Calculated properties

* Ag2HgS2Se2Si (Fmm2): HSE06 theoretical electronic band gap 1.10 eV
* OS8W3 (Cmmm): HSE12s+SOC theoretical electronic band gap 0.00 eV
* ordered Y2Hf0.5Zr0.5N3 (C2/m): TM theoretical electronic band gap 0.00 eV
* SrMg2As2 (P-3m1), on the lattice of SrMg2P2: HSE06 theoretical electronic band gap 1.91 eV
* Bi4O7 (P-1), +1.5% biaxial strain parallel to (100): HSE06 theoretical electronic band gap 2.24 eV [experiment: unstrained Bi4O7 (P-1): band gap = 1.89 eV (optical gap quoted from earlier work)]
* Bi2ClLuO4 (P4/mmm): PBEsol theoretical electronic band gap 1.14 eV
* Br2Ge4O2S (C2/m): r2SCAN theoretical electronic band gap 1.35 eV
* CuPdAs (P4/nmm): HISS theoretical electronic band gap 0.00 eV